Simulation summary

At the DFT (PBEsol) level, CrIn2N3 in C2/m shows an average volume per atom of 11 A^3/atom. According to DFT (PBEsol), La2YScO6 in P1 has a lowest ω_opt(Γ) (< 0 if imaginary) of 80.37 cm-1, an average ε_∞ of 4.400 and an isotropically averaged refractive index n(λ → ∞) of 2.098. According to optB88-vdW, As2PbSn in I-42d has an average volume per atom of 30 A^3/atom. At the r2SCAN meta-GGA level, VWCN in Pmn21 (on the lattice of NbWCN) shows a density of states N(E) averaged over approximately E_F ± 0.2 eV of 0.122 states/eV per atom. At the DFT-LDA level, zinc blende InP in F-43m (+2.4% shear strain between [110] and [001]) shows an E_strain of 2.024 meV per atom and a tangential stress of 1.083 GPa. At the DFT (PBEsol) level, CaSnSe2 in R-3m (remark: without LO-TO splitting) shows a highest Γ-point phonon frequency of 204 cm-1. According to DFT-LDA, In8Ni3Pd in Pm-3m has an average volume per atom of 19 A^3/atom. According to r2SCAN+D3(BJ)-ATM, KInC2O6 in R-3 (+1.6% biaxial strain in the (0001) plane) has an average volume per atom of 13 A^3/atom. At the HSEsol level, CuInNiZr in F-43m (remark: without LO-TO splitting) shows a highest Γ-point phonon frequency of 207 cm-1. According to DFT (PBEsol), LT-Mo2O8Zr (+2% uniaxial strain along [001], other dimensions held) has a lowest ω_opt(Γ) (< 0 if imaginary) of 34.95 cm-1, an average ε_∞ of 3.698 and an isotropically averaged refractive index n(λ → ∞) of 1.923. At the r2SCAN meta-GGA level, Cs2H4Mg in I4/mmm (+1.2% biaxial strain in the (100) plane) (remark: without LO-TO splitting) shows a highest Γ-point phonon frequency of 1033 cm-1. At the LAK level, Be2Cd2SSe3 in P3m1 shows an enthalpy of formation of -0.8 eV per atom. According to DFT (PBEsol), FeS in P63/mmc has an average volume per atom of 12 A^3/atom. When FeS (P-62c) is measured, the volume is 15.08 Å³/atom (294 K, diffraction). At the r2SCAN meta-GGA level, alpha-CdP2 shows a static relative permittivity of 11. At the HSE06 hybrid DFT level, V2CuRuNi2Ga2 in C222 (remark: without LO-TO splitting) shows a highest Γ-point phonon frequency of 295 cm-1. At the HSE06 hybrid DFT level, CuRh2Ti in P4/mmm shows a lowest ω_opt(Γ) (< 0 if imaginary) of 137.7 cm-1.